GeSi<sub>4</sub>C<sub>5</sub> (P3m1) by r2SCAN meta-GGA -> direction-averaged hole mass m<sub>h</sub> (harmonic mean) 0.548 m_0
NaAgGa<sub>2</sub>Te<sub>4</sub> (I-4), -1.5% (001) biaxial strain by HSE06 hybrid DFT -> theoretical min. direct gap 1.668 eV, total energy per atom referenced to zero strain 1.538 meV/atom, ⟨σ<sub>∥</sub>⟩ (tension positive) -0.512 GPa
Zr<sub>3</sub>N<sub>2</sub> (R-3m) by r2SCAN+SOC -> volume 14.6 Å³ per atom
CaAgZnAl<sub>2</sub> (Imm2) by DFT (PBEsol) -> electrical resistivity at 300 K 11.2 μΩ-cm
NaAsSe<sub>2</sub> (R-3m) by r2SCAN meta-GGA -> formation energy -0.58 eV per atom
LuHfNO<sub>2</sub> (I2<sub>1</sub>2<sub>1</sub>2<sub>1</sub>) by HSE06 hybrid DFT -> theoretical min. direct gap 4.242 eV
ZnRh<sub>2</sub>NiC (P4/mmm) by HISS (remark: without LO-TO splitting) -> top zone-centre optical mode 507 cm^-1
CsGaSe<sub>2</sub> (C2/c) by DFT (PBEsol) (remark: without LO-TO splitting) -> top zone-centre optical mode 283 cm^-1
In<sub>3</sub>Sn<sub>2</sub>PbSb<sub>3</sub> (R3) by HSE06 hybrid DFT -> bulk elastic modulus 34 GPa
NaZrAsO5 (C2/c) by r2SCAN meta-GGA (remark: doubtful) -> direction-averaged hole mass m<sub>h</sub> (harmonic mean) 0.845 m_0
Ba<sub>3</sub>Sr<sub>3</sub>Zn<sub>2</sub> (Immm) by r2SCAN meta-GGA -> formation energy -0.09 eV per atom
anatase (titanium dioxide) by r2SCAN meta-GGA -> lattice parameter along the a axis 3.778 angstrom, lattice parameter c 9.584 angstrom, calculated density 3.878 g/cm3, mean nearest-neighbor separation 1.933 angstrom, shortest Ti–neighbor distance in the first coordination shell 1.933 angstrom, longest Ti–neighbour distance in the first coordination sphere 1.986 angstrom [measured: a = 3.787, c = 9.547 Å (powder X-ray diffraction), density = 3.9 g/cm³ (anatase, specific gravity)]
Th<sub>2</sub>N<sub>2</sub>Se (P-3m1), uniaxial strain ∥ [1-100]: +2% by r2SCAN meta-GGA -> volume 20.5 Å³ per atom
Cu<sub>5</sub>Sb (C2/m) by rev-vdW-DF2 -> theoretical band-gap energy 0.00 eV
diniobium carbide (Pnnm) by MS1 -> formation energy -0.52 eV per atom [measured: Nb2C (β): formation enthalpy = -195 kJ/mol (298.15 K)]
α-oxygen (C2/m), under 3 GPa pressure by rVV10 -> total magnetic moment per atom 1.00 Bohr magnetons per atom
HfZrGe<sub>2</sub> (P4/mmm) by optB88-vdW -> density of electronic states g(E) within roughly 0.2 eV on either side of the Fermi level 0.232 states/eV per atom, average v<sub>F</sub> 4.275 10⁵ m/s
NiAs-type magnesium selenide, -1.5% (0001) biaxial strain by r2SCAN+D3(BJ) -> volume 19.6 Å³ per atom
MgCdVO4 (Cm) by r2SCAN+D3(BJ) -> theoretical band-gap energy 1.05 eV
MgCd<sub>2</sub>STe<sub>2</sub> (C2) by PET-OMat-S (machine-learned potential) (remark: doubtful; without LO-TO splitting) -> top zone-centre optical mode 278 cm^-1
Mn2FeSi (F-43m) by rMGGAC (remark: not the ground state; doubtful) -> density of electronic states g(E) within roughly 0.2 eV on either side of the Fermi level 0.283 states/eV per atom, average v<sub>F</sub> 2.949 10⁵ m/s, spin polarization near the Fermi level 19.75 %, maximum local spin moment 3.524 Bohr magnetons
Ni<sub>4</sub>Mg<sub>3</sub>In<sub>5</sub> (P-43m) by HSE06 hybrid DFT -> volume 19.2 Å³ per atom
AuC2N3 (Cmcm) by SOGGA -> electron effective mass m* 0.30 m_0
Ba2Sb2O7 (Imma), on the lattice of Sr2Sb2O7 by DFT (PBEsol) -> lowest zone-center optical phonon frequency (negative if imaginary) 46.83 cm^-1